Simulation summary

Q: What does r2SCAN give for CrV₂CN₂ in I4/mmm (remark: not the ground state; doubtful)?
A: The calculated band gap is 0.00 eV.

Q: What does HSE06+D3(BJ) give for bismuth diselenide in R-3m?
A: The calculated band gap is 0.00 eV.

Task: estimate the r²SCAN+rVV10 result for Al₂CuInO₅ in P3m1 (with the lattice vectors of Sc₂CuInO₅).
Answer: calculated band gap 0.00 eV

Q: What does HSE06 give for Cs₂TeO₂F₄ in I4/mmm (at 2 gigapascals)?
A: The calculated band gap is 5.34 eV.

Task: estimate the HSE06+D3(BJ) result for Ga4Se3S in P63mc (+2.4% uniaxial strain along [1-100], other dimensions held).
Answer: calculated band gap 1.74 eV

Q: What does LDA give for CaMgCo₂Si₂ in P-3m1?
A: The calculated band gap is 0.00 eV.

Task: estimate the GW (G₀W₀@PBEsol) result for NbMo in Pm-3m.
Answer: calculated band gap 0.00 eV

Task: estimate the HSE06+D3(BJ) result for Ti₂MoS₄Se₂ in Cm.
Answer: calculated band gap 0.00 eV

Q: What does PBEsol+D3 give for CuBi2S3F in P21/m?
A: The calculated band gap is 0.00 eV.

Task: estimate the MS0 result for Ti₆In₂O in P-3m1 (initial symmetry C2/m).
Answer: calculated band gap 0.00 eV

Task: estimate the HSE06 result for TiMoGe in Pnma.
Answer: calculated band gap 0.00 eV

Task: estimate the HSE06 result for NbWCo9Cu in R3m (remark: doubtful: the cell isn't fully relaxed).
Answer: calculated band gap 0.00 eV

Task: estimate the WC result for BeHg₃STe₃ in Amm2.
Answer: calculated band gap 0.00 eV

Task: estimate the HSE06 result for Zr2GaB in R-3m (-1% biaxial strain in the (11-20) plane).
Answer: calculated band gap 0.00 eV

Task: estimate the v2-sregTM result for VW₃S₂Se₆ in P-6m2.
Answer: calculated band gap 0.00 eV

Q: What does DD-r²SCANH give for C₈H₁₆N₂O₈S₂ in P-1 (at 6 gigapascals)?
A: The calculated band gap is 5.98 eV.

In the lab, HgS (cinnabar (alpha), P3121) shows a band gap of 2.1 eV (direct).
Q: What does HSEsol give for mercury(II) sulfide in P6₃/mmc?
A: The calculated band gap is 0.33 eV.

Task: estimate the PBEsol result for MgMnMo₂O₈ in P2 (-0.5% (010) biaxial strain).
Answer: calculated band gap 0.31 eV

Q: What does HSE03 give for ordered HfSn₀.₅Si₀.₅O₄ in Cmm2?
A: The calculated band gap is 4.47 eV.

Task: estimate the r2SCAN result for CsNbN₂ in Fd-3m.
Answer: calculated band gap 2.00 eV

Q: What does rSCAN give for WHfS2Te2 in P-3m1?
A: The calculated band gap is 0.00 eV.

Task: estimate the M06-2X result for ordered Si₀.₅Ge₂.₅N₄ in Pm.
Answer: calculated band gap 7.49 eV

Q: What does PBEsol give for Mn₆S₄SeTe in Cm (remark: not the ground state)?
A: The calculated band gap is 0.00 eV.

When unstrained Ni3Sn (P63/mmc) is measured, the band gap is 0 eV (a metal, no gap).
Q: What does r2SCAN give for L12 Ni3Sn in Pm-3m (+1% biaxial strain in the (001) plane, other dimensions held)?
A: The calculated band gap is 0.00 eV.

Q: What does HSE06 give for CdGePAs in Pc?
A: The calculated band gap is 1.12 eV.

As measured, unstrained InN (P63mc) has a band gap of 0.7 eV (300 K, direct).
Q: What does B3PW91 give for indium mononitride in P4₂/mnm (-1% (001) biaxial strain)?
A: The calculated band gap is 1.14 eV.

Task: estimate the DD-PBE0 result for TaNO₂F₆ in C2/m (at 1 gigapascals).
Answer: calculated band gap 9.37 eV

Q: What does HSE12 give for Mo₁₆AgAu in C2/m ([100] axis strained by +1.6%, remaining dimensions unchanged)?
A: The calculated band gap is 0.00 eV.

Q: What does evGW0@r²SCAN give for GaAl₄BP₆ in Cm (+2% strain applied along the [010] axis)?
A: The calculated band gap is 2.01 eV.

Q: What does HSE12 give for ordered InGeTe₀.₇₅S₀.₂₅ in Pm?
A: The calculated band gap is 0.66 eV.

Task: estimate the HSE06 result for scheelite-type BaWO4 in I41/a (+4.5% shear strain between [001] and [110]).
Answer: calculated band gap 6.33 eV

Q: What does HSE06 give for Mg4PdZn2 in R-3m?
A: The calculated band gap is 0.00 eV.